compound, space group, system, expt., method, remark, result
RbK2Ag3Sb2, R-3m, "Au substituting for Ag, 1 in 12", -, PBEsol, -, substitution energy -0.32 eV
ZrSe₃, "P2₁/m, no. 11", -, "a = 5.411, b = 3.749, c = 9.44 Å (on the paper's own axes)", r²SCAN+D3(BJ), -, lattice constant a 5.426 Å; lattice constant b 3.759 Å; lattice constant c 9.476 Å; density 5.687 g/cm³; mean distance to the nearest neighbour 2.540 Å; β of the conventional cell 97.46 °
Sc2PSe, Pmmn, -, -, HSE06, -, density of states within about 0.4 eV of the Fermi level 0.293 states/eV per atom
SnAuYCa, "F-43m, no. 216", "Zr-on-Ca substitution (Zr_{Ca}), with 12.5% zirconium", -, r2SCAN, -, density of states within about 0.4 eV of the Fermi level 0.414 states/eV per atom
GaCoMn, "I4mm, no. 107", "(100) surface plane, 5.9-Å-thick slab", -, PBEsol, -, surface energy 2.08 J/m2
Rh₃MgCa₂, "P6₃/mmc, no. 194", -, -, BLYP, -, density of states within about 0.4 eV of the Fermi level 0.841 states/eV per atom
Ag₃LiSr₄Te₄F₄, "I-42m, no. 121", -, -, HSE06, -, density 5.785 g/cm³; mean distance to the nearest neighbour 2.681 Å; lattice constant a 6.141 Å; lattice constant c 19.30 Å; mean distance from Li to its 8 nearest neighbours 2.945 Å; mean distance from Ag to its 8 nearest neighbours 2.972 Å
In₂Ag₂GeO₆, "C2/m, no. 12", "(010) surface plane, 9.5-Å-thick slab", -, r2SCAN, -, surface energy 1.15 J/m2
AuZr₂HfN, "P4/mmm, no. 123", -, -, HSE06, -, density of states within about 0.4 eV of the Fermi level 0.438 states/eV per atom; shear modulus (Hill average) 96.93 GPa; Young's modulus (Hill average) 245.9 GPa; energy of mixing from Hf3AuN and Zr3AuN in the Pm-3m structure -2.383 meV/atom; Poisson's ratio (Hill average) 0.269; longitudinal speed of sound in a polycrystal 5.275 km/s
AuCuO₂, "I4₁22, no. 98", "Cd-on-Au substitution (Cd_{Au}), site fraction 1/8", -, LDA, -, density of states within about 0.4 eV of the Fermi level 0.451 states/eV per atom
GaInS₂, "P2₁/m, no. 11", -, -, r2SCAN, -, volume 28.3 Å³/atom
CeH₂P₂O₆, "P-3m1, no. 164", "isolated sheet, 2 layers thick", -, r²SCAN+D4, -, electron affinity 5.31 eV
MgNbCo2, Fm-3m, "(110) surface, 4.2 Å film", -, LDA, -, work function 4.35 eV
MgSc3In, Cmcm, -, -, r2SCAN, -, volume 23.1 Å³/atom
MnCs₃Cl₅, "I4/mcm, no. 140", "neutral Cl self-interstitial (Clᵢ), calculated in a cell of 36 atoms", -, LDA, -, net spin moment of the cell 19 μB; largest spin moment on one atom 4.684 μB
Zr4IrPt7Ag4, C2/m, close pair, -, r²SCAN+SOC, doubtful: it includes the strain energy of another functional's geometry, interaction energy of the pair (negative for attraction) 0.003 eV
AlMg₃Ba₂Ge₄, "P-4m2, no. 115", "As-on-Ge substitution (As_{Ge}) (site 1 of 3), with 5% arsenic", -, vdW-DF-C09, "doubtful: the cells may differ in a second way, such as a distortion that only some of them made, so their differences needn't come from the stated change", density of states within about 0.4 eV of the Fermi level 0.224 states/eV per atom
BiScSr₂O₆, "P2₁/c, no. 14", "Ca-on-Sc substitution (Ca_{Sc}), site fraction 1/4", -, r2SCAN, -, lattice constant a 5.818 Å; lattice constant b 5.881 Å; lattice constant c 10.11 Å; mean distance from the doped site to its 6 nearest neighbours 2.242 Å; change in volume per atom 2.268 %
Hg₄CdMg₂Te₇, "Cm, no. 8", "neutral Te vacancy defect (Vac_{Te}) (site 7 of 7), vs. pure elements, 42 atoms/cell", -, PBEsol, -, formation energy 3.03 eV
Zn₂HgMgS₄, "R3m, no. 160", "(11-20) surface plane, 7.8-Å-thick slab", -, HSEsol, -, theoretical band gap 2.83 eV
Co₃CsO₆, "C2/m, no. 12", "(010) surface plane, 8.4-Å-thick slab", -, r2SCAN, -, electron affinity 5.28 eV
YSc2InN4, Cmmm, "neutral In-on-Sc antisite, 32-atom cell, from the pure elements", -, SevenNet-0+D3(BJ) (machine-learned potential), -, formation energy 4.38 eV
Ti₃LiO₆, "R3, no. 146", "neutral Ti-on-Li antisite (Ti_{Li}), calculated in a cell of 40 atoms", -, r2SCAN, -, mean outward shift of the defect site's first shell of neighbours -0.081 Å; largest shift of a host atom 0.102 Å
NbTa₃N₄O₄, "C2, no. 5", -, -, PBE0, -, theoretical band gap 3.14 eV